First-principles data

## TiNbC2 (space group P-6m2)
PBEsol results
resistivity times mean free path, ρλ (in the basal plane): 21.68 10⁻¹⁶ Ω m²
resistivity times mean free path, ρλ (along c): 7.756 10⁻¹⁶ Ω m²

## NaLiIn₂O₄ (space group I-4)
r2SCAN results
mean electronic relative permittivity: 3.558
long-wavelength refractive index (mean over directions): 1.886
birefringence (extraordinary less ordinary index): 0.067

## Cd₂Hg₂ZnS₅ (space group R3m), biaxially strained by -1.5% in the (0001) plane
PBEsol results
energy relative to the unstrained cell: 3.283 meV/atom
mean in-plane stress, positive in tension: -1.481 GPa

## TiCoAl5 (space group P4/mmm)
HSE06 results
remark: doubtful: the k-mesh, or the interpolation on it, may be too coarse
density of states within about 0.2 eV of the Fermi level: 0.263 states/eV per atom

## BaGeSi (space group P-6m2)
PET-OMat-S (machine-learned potential) results
volume: 27.3 Å³/atom

## PbNbNO2 (space group I4cm)
HISS results
hole mass (harmonic mean over directions): 0.406 m_e
highest zone-centre vibration of the computed cell: 972.5 cm⁻¹

## Mn2Hg2SeTe3 (space group P3m1)
rev-vdW-DF2 results
remark: not the ground state; doubtful: it includes the strain energy of another functional's geometry
energy of formation: 0.01 eV/atom

## Pb5SSe3Te (space group I4mm)
revTPSS results
calculated smallest direct gap: 0.561 eV

## CsCl-type FeSi, biaxially strained by +2% in the (001) plane
r2SCAN results
volume: 10.4 Å³/atom

## C₃BrN (space group P2₁/m), fixed C₃ClN cell
rVV10 results
remark: doubtful: it relaxed to a cell whose proportions differ from the given one's by over 8%
lowest optical phonon at the zone centre (negative if imaginary): 50.43 cm⁻¹

## PdNi₂InSb (space group P3m1)
PBEsol results
volume: 16.1 Å³/atom

## Mg₄NiCu (space group I422)
HSE06 results
remark: doubtful
density of states within about 0.2 eV of the Fermi level: 0.399 states/eV per atom

## Y₄Cu₃AgSn₂ (space group Cm)
PBEsol results
volume: 21.2 Å³/atom

## HfZr₂S₂Se₄ (space group P3m1)
PET-OMAD-S+D3(BJ) (machine-learned potential) results
shear modulus (Hill average): 32.60 GPa
Young's modulus (Hill average): 79.19 GPa
elastic constant C11: 118.9 GPa
elastic constant C12: 24.64 GPa
elastic constant C13: 18.77 GPa
elastic constant C33: 69.09 GPa

## hexagonal Gd₂O₂S (space group P-3m1)
SevenNet-0 (machine-learned potential) results
volume: 17.4 Å³/atom
observed: volume = 17.15 Å³/atom (293 K, diffraction)

## MgHg₄SeTe₄ (space group R3m)
PET-OMAD-S (machine-learned potential) results
remark: without LO-TO splitting
top optical phonon: 285 cm-1

## YOs2Al2B (space group P4/mmm)
r2SCAN results
lowest optical phonon at the zone centre (negative if imaginary): 69.03 cm⁻¹

## NbIrCo₂ (space group P4/mmm)
r2SCAN results
phonon-limited resistivity at 300 K: 10.7 μΩ cm

## BeO (space group F-43m), biaxially strained by +3% in the (001) plane
r2SCAN results
energy relative to the unstrained cell: 13.04 meV/atom
mean in-plane stress, positive in tension: 10.07 GPa

## InGeTe2 (space group R-3m), +3% biaxial strain in the (0001) plane
rev-vdW-DF2 results
lowest optical phonon at the zone centre (negative if imaginary): 14.56 cm⁻¹

## CaInN (space group P4/nmm), fixed SrInN cell
r2SCAN results
remark: without LO-TO splitting
top optical phonon: 619 cm-1

## AlB7P8 (space group P3m1)
PET-OMat-S (machine-learned potential) results
longitudinal speed of sound in a polycrystal: 10.14 km/s
transverse speed of sound in a polycrystal: 6.463 km/s
elastic Debye temperature: 903.5 K

## ZnN₆ (space group P2₁/c), biaxially strained by +1.5% in the (100) plane
rVV10 results
calculated band gap: 3.28 eV

## Ge₃Si₁₁ (space group R3m), ε_[1-100] = +0.8%, uniaxial
Tersoff (force field) results
volume: 20.6 Å³/atom